PET-OMat-S+D3(BJ) (machine-learned potential) gives Ge3Si3N8 in Pm an average volume per atom of 11.4 Å3/atom.

PET-OMAD-S (machine-learned potential) gives CuAsSe2 in I-42d an average volume per atom of 23.7 Å3/atom.

PET-OMat-S (machine-learned potential) predicts that GeScInSe4 in I-4m2 has an average volume per atom of 24.8 Å3/atom.

Experiment gives CrSb (P63/mmc) at ambient pressure a volume of 19.88 Å³/atom (diffraction). PBE predicts that CrSb in Pnma (at 10 GPa) has an average volume per atom of 18.1 Å3/atom.

rev-vdW-DF2 gives Sn2SSe in Pmn21 an average volume per atom of 26.0 Å3/atom.

Measurements on unstrained ZrO2 (P42/nmc) find a volume of 11.13 Å³/atom (diffraction). rigid-ion Morse (force field) gives t-ZrO2 (+1.2% (001) biaxial strain) (remark: doubtful) an average volume per atom of 11.2 Å3/atom.

PBE predicts that La2Ag4CdGa in R-3m has an average volume per atom of 23.4 Å3/atom.

PBEsol gives InAl2P3 in P3m1 an average volume per atom of 22.0 Å3/atom.

PBE gives Mg8S7Se in P3m1 (+0.5% axial strain in the [1-100] direction) an average volume per atom of 23.6 Å3/atom.

Measurements on La2O3 (Ia-3) find a volume of 18.62 Å³/atom (diffraction). MS2 gives hexagonal La2O3 an average volume per atom of 16.2 Å3/atom.

r2SCAN gives PbGe2Te3 in P-3m1 an average volume per atom of 29.3 Å3/atom.

rev-vdW-DF2 predicts that MoVTe4 in P-6m2 (+0.75% (0001) biaxial strain) has an average volume per atom of 25.4 Å3/atom.